PtBe2S3 in P-4m2
functional: r2SCAN
highest principal lattice thermal conductivity (LTC) at 300 K from an r2SCAN phonon BTE calculation: 61.26 W m-1 K-1

BeMgGeO4 in Pnma
functional: HSE06
calculated band-gap energy: 6.18 eV

AlN in Pbam
functional: HSE06
calculated minimum direct band gap: 5.49 eV
measured: AlN (F-43m): smallest direct gap = 5.93 eV (film, spectroscopic ellipsometry)

Pt2HfCaSb2 in P-4m2, temperature: 300
functional: Boltzmann equation in PET-MAD, on a structure that the potential relaxed and DFT didn't
Tr(κL)/3 at 300 K (BTE, ML interatomic potential): 3.41 W m-1 K-1
phonon thermal conductivity in the direction of highest conductivity at 300 K from Boltzmann transport calculations with an ML potential: 3.55 W m-1 K-1
Boltzmann-transport lattice thermal conductivity κl along the poorest-conducting direction at 300 K from a machine-learned force field: 3.14 W m-1 K-1
ratio of largest to smallest principal lattice thermal conductivity at 300 K from the phonon Boltzmann equation with a machine-learnt potential: 1.13
isotropic average of κl at 300 K in the absence of isotopic disorder (MLFF-based Boltzmann transport calculation): 3.46 W m-1 K-1
MLIP-BTE average phonon linewidth normalized by frequency at 300 K: 1.08 %

ScLiS2 in P3m1, temperature: 300, grain: 20, mass of: Li, mass: 23.0
functional: Boltzmann equation in r2SCAN+rVV10, with Li's mass set to 23
relative coherence contribution to the lattice thermal conductivity at 300 K (BTE, r2SCAN, one element's mass changed): 2.13 %
4-phonon to total scattering rate ratio τ_4ph⁻¹/τ_tot⁻¹ for heat-carrying modes with one element's mass rescaled (phonon BTE, r2SCAN, 300 K): 10.7 %
phonon MFP at 50% κL accumulation at 300 K from the r2SCAN BTE with the atomic mass of one element modified: 43.9 nm
BTE-calculated LTC along the a axis at 300 K using r2SCAN with one element assigned a different mass: 9.22 W m-1 K-1
r2SCAN lattice thermal conductivity κ_lat in the b direction at 300 K from the Boltzmann transport equation with one element's mass altered: 9.22 W m-1 K-1
phonon thermal conductivity in the c direction at 300 K from the BTE with r2SCAN force constants and one element assigned a different mass: 3.83 W m-1 K-1

half-Heusler magnesium silver antimonide
functional: Meep, on r2SCAN with the gap of HSE06
WGP ER (λ = 365 nm): 50.2 dB
WGP transmittance at 365 nm: 58 %

Sn2K2O3 in C2/m
functional: r2SCAN+rVV10
ρ: 4.23 g/cc
energy above the convex hull of competing phases: -47 meV per atom
E_coh per atom: 4.11 eV per atom
measured: Sn2K2O3 (rhombohedral, R-3m): density = 3.98 g/cm³

TaWN2 in P-6m2, start: r²SCAN
functional: G₀W₀@r2SCAN
inelastic lifetime τ of 2 eV electrons in the G0W0 approximation: 5.3 fs
hot-electron inelastic mean free path at 2 eV calculated with G0W0: 2.3 nm
quasihole lifetime at 2 eV from one-shot GW: 16.9 fs
G0W0 hole inelastic mean free path at 2 eV: 6.1 nm
hot-electron inelastic mean free path at 5 eV calculated with G0W0: 0.7 nm